DFT results

crystal	space group	method	remark	result	measured
CoNi2B2	C2/m	DFT (r2SCAN)	-	largest site-resolved magnetic moment 1.19 μB; μ0M 0.00 T; magnitude of the spin polarisation P at the Fermi energy 0.0 %; energy gain of the FM state over the most stable alternative spin configuration -10 meV per magnetic atom	-
MnTcO3	Pnma	hybrid DFT (HSE06)	-	largest site-resolved magnetic moment 4.19 μB; μ0M 0.00 T	-
CsCr2F6	C2/m	r2SCAN+U	-	largest site-resolved magnetic moment 3.14 μB; μ0M 0.57 T; magnitude of the spin polarisation P at the Fermi energy 100 %	-
UAlSi	P-6m2	DFT (r2SCAN)	-	largest site-resolved magnetic moment 2.43 μB; μ0M 0.00 T; magnitude of the spin polarisation P at the Fermi energy 0.0 %; energy gain of the FM state over the most stable alternative spin configuration -28 meV per magnetic atom	-
Ni2Ga2S5	P-3m1	r2SCAN+rVV10	-	largest site-resolved magnetic moment 1.32 μB; μ0M 0.00 T; energy gain of the FM state over the most stable alternative spin configuration -192 meV per magnetic atom	-
GdFeSi	P4/nmm	DFT (r2SCAN)	-	largest site-resolved magnetic moment 7.27 μB; μ0M 1.13 T; magnitude of the spin polarisation P at the Fermi energy 0.0 %; energy gain of the FM state over the most stable alternative spin configuration -19 meV per magnetic atom	saturation moment per atom 2.37 μB (PbFCl type)
LiCo2FeS4	C2	DFT (r2SCAN)	-	largest site-resolved magnetic moment 3.40 μB; μ0M 0.00 T	-
WO2 (tungsten dioxide)	P42/mnm	r2SCAN+U	-	largest site-resolved magnetic moment 1.01 μB; μ0M 0.67 T; magnitude of the spin polarisation P at the Fermi energy 100 %	-
Ba2TiReO6	P4/mmm	r2SCANh	-	largest site-resolved magnetic moment 1.26 μB; μ0M 0.00 T; energy gain of the FM state over the most stable alternative spin configuration -456 meV per magnetic atom	-
RbLiGd2S4	Cmcm	r2SCAN+rVV10	-	largest site-resolved magnetic moment 6.96 μB; μ0M 0.00 T; energy gain of the FM state over the most stable alternative spin configuration -3 meV per magnetic atom	-
Ca2MnPdSi	Cmcm	DFT (r2SCAN)	-	largest site-resolved magnetic moment 3.68 μB; μ0M 0.00 T; magnitude of the spin polarisation P at the Fermi energy 0.0 %; energy gain of the FM state over the most stable alternative spin configuration -244 meV per magnetic atom	-
ScCrFeSi2	P4/nmm	DFT (r2SCAN)	-	largest site-resolved magnetic moment 2.61 μB; μ0M 0.00 T; magnitude of the spin polarisation P at the Fermi energy 0.0 %; energy gain of the FM state over the most stable alternative spin configuration -108 meV per magnetic atom	-
LiMnAlF6	P312	r2SCAN+U	the magnetic order is undecided	largest site-resolved magnetic moment 4.32 μB; μ0M 0.00 T; energy gain of the FM state over the most stable alternative spin configuration 0.0 meV per magnetic atom	-
CrZrOF5	P1	r2SCAN+U	-	largest site-resolved magnetic moment 2.33 μB; μ0M 0.00 T; energy gain of the FM state over the most stable alternative spin configuration -3 meV per magnetic atom	-
Ni4TeS7	R3	DFT (r2SCAN)	-	largest site-resolved magnetic moment 1.33 μB; μ0M 0.00 T; energy gain of the FM state over the most stable alternative spin configuration -95 meV per magnetic atom	-
PaCo2Si2	I4/mmm	DFT (PBE)	-	largest site-resolved magnetic moment 0.62 μB; μ0M 0.19 T; magnitude of the spin polarisation P at the Fermi energy 28 %; energy gain of the FM state over the most stable alternative spin configuration 8 meV per magnetic atom	-
orthorhombic lithium manganese(III) oxide	-	r2SCAN+U	-	largest site-resolved magnetic moment 3.27 μB; μ0M 0.00 T; energy gain of the FM state over the most stable alternative spin configuration -93 meV per magnetic atom	ordered moment 3.69 μB (for Mn, at 11 K, by neutron diffraction, on a powder)
TlVF3	P63mc	r2SCAN+U	-	largest site-resolved magnetic moment 2.21 μB; μ0M 0.00 T; energy gain of the FM state over the most stable alternative spin configuration -92.9 meV per magnetic atom	-
V2O3 (vanadium sesquioxide)	Ibca	r2SCAN+U	the magnetic order is undecided	largest site-resolved magnetic moment 1.56 μB	V2O3 (monoclinic, C2/c): ordered moment 1.2 μB (for V, low-temperature insulating phase)
RbAgNi2F6	Fm-3m	r2SCAN+U	-	largest site-resolved magnetic moment 1.74 μB; μ0M 0.00 T; energy gain of the FM state over the most stable alternative spin configuration -71 meV per magnetic atom	-
NiTcI6	P42/m	r2SCAN+rVV10	-	largest site-resolved magnetic moment 2.22 μB; μ0M 0.04 T; energy gain of the FM state over the most stable alternative spin configuration -49 meV per magnetic atom	-
ZnMnSe2	Pna21	r2SCAN+rVV10	-	largest site-resolved magnetic moment 4.23 μB; μ0M 0.00 T; energy gain of the FM state over the most stable alternative spin configuration -82 meV per magnetic atom	-
Cs6AuBiF	F-43m	DFT (r2SCAN)	-	largest site-resolved magnetic moment 0.04 μB; μ0M 0.03 T; energy gain of the FM state over the most stable alternative spin configuration 152 meV per magnetic atom	-
SrReO3	Pnma	DFT (r2SCAN)	-	largest site-resolved magnetic moment 1.18 μB; μ0M 0.00 T; energy gain of the FM state over the most stable alternative spin configuration -423 meV per magnetic atom	-